Q: What does PW91 give for the strontium zirconium oxide SrZrO$_3$ in P4mm?
A: The calculated smallest direct gap is 3.689 eV.

Q: What does PET-OMat-S (machine-learned potential) give for the sodium tantalum niobium oxide Na$_2$TaNbO$_6$ in P4/mmm (-3% strain applied along the [100] axis)?
A: The volume is 12.5 Å³/atom.

Task: estimate the EAM (force field) result for intermetallic Co$_3$NiCu$_2$ in Cm (+1% strain applied along the [010] axis).
Answer: energy relative to the unstrained cell 0.593 meV/atom and uniaxial stress, positive in tension 1.641 GPa

Q: What does PBEsol give for a sheet of VHfSe$_2$Te$_2$?
A: The mean distance to the nearest neighbour is 2.603 Å, the height between the outermost atoms is 3.421 Å, the lattice constant a is 3.627 Å, the lattice constant b is 6.237 Å and the mean distance from the V site to its 6 nearest neighbours is 2.628 Å.

Q: What does r2SCAN give for orthorhombic IrSi?
A: The volume is 14.2 Å³/atom.
When IrSi (Pnma) is measured, the volume is 13.99 Å³/atom (diffraction).

Task: estimate the PBEsol result for the strontium hafnium titanium oxide Sr$_2$HfTiO$_6$ in Amm2 (+2.4% strain applied along the [100] axis) (remark: doubtful).
Answer: hole mass (harmonic mean over directions) 1.471 m_e

Task: estimate the PBEsol result for In4Al2NSb5 in P3m1.
Answer: energy of formation 0.04 eV/atom

Q: What does PET-OMat-S (machine-learned potential) give for the tantalum tungsten nitride Ta$_4$WN$_5$ in P$\bar{6}$m2 (+2% strain applied along the [0001] axis)?
A: The energy relative to the unstrained cell is 7.833 meV/atom and the uniaxial stress, positive in tension is 11.17 GPa.

Task: estimate the MACE-MPA-0 (machine-learned potential) result for maldonite (BiAu$_2$) (remark: without LO-TO splitting).
Answer: top optical phonon 156 cm-1

Task: estimate the PET-OMAD-S (machine-learned potential) result for Nb4AlTe8 in F-43m (-3% biaxial strain in the (111) plane).
Answer: volume 25.3 Å³/atom

Q: What does PBEsol give for the strontium zinc osmium oxide SrZnOsO$_4$ in I4mm (P = 1.5 GPa)?
A: The volume is 12.7 Å³/atom.

Task: estimate the PET-OMat-S (machine-learned potential) result for the manganese chromium phosphide MnCrP$_8$ in C2.
Answer: energy of formation -0.33 eV/atom

Task: estimate the PBE+D3(BJ) result for gray selenium (Se).
Answer: volume 24.4 Å³/atom
Experimentally, Se (P3221) has a volume of 27.26 Å³/atom (diffraction).

Task: estimate the PBE result for a sheet of zirconium platinum sulfide ZrPtS$_4$ (uniaxial ε = -0.8% along the shortest lattice translation).
Answer: electron affinity 5.21 eV

Q: What does SevenNet-0 (machine-learned potential) give for intermetallic Ta$_2$WRu$_9$ in P4/mmm ((001) biaxial strain, ε = -0.5%)?
A: The volume is 14.8 Å³/atom.

Task: estimate the PBE result for the indium gallium arsenide InGaAs$_2$ in P3m1 (remark: doubtful).
Answer: elastic constant C44 24.73 GPa, Poisson's ratio (Hill average) 0.270, Vickers hardness (empirical estimate) 4.146 GPa, longitudinal speed of sound in a polycrystal 4.093 km/s, transverse speed of sound in a polycrystal 2.298 km/s and elastic Debye temperature 254.7 K